We ran PBEsol on In2GeSiO7 (Cm) (-3% uniaxial strain along [100], other dimensions held) and found that its calculated minimum direct energy gap is 2.813 eV.

We ran RPBE on Ga₅AlN₆ (Cm) (+1.5% biaxial strain in the (100) plane) and found that its effective mass of electrons is 0.16 m_0.

We ran PBE on B3 ZrC and found that its cell volume per atom is 16.5 Å3/atom. In the lab, ZrC (Fm-3m) shows a volume of 12.98 Å³/atom (298 K, diffraction).

We ran RPBE on MnFe₃ (P4/mmm) (+2% biaxial strain in the (110) plane, other dimensions held) and found that its density of states within about 0.2 eV of the Fermi energy is 1.148 states/eV per atom, its Fermi velocity averaged over the Fermi surface is 2.586 10⁵ m/s, its spin polarization near the Fermi level is 48.48 %, its largest on-site spin moment is 2.273 Bohr magnetons, its total energy per atom referenced to zero strain is 10.04 meV/atom and its ⟨σ∥⟩ (tension positive) is 7.265 GPa.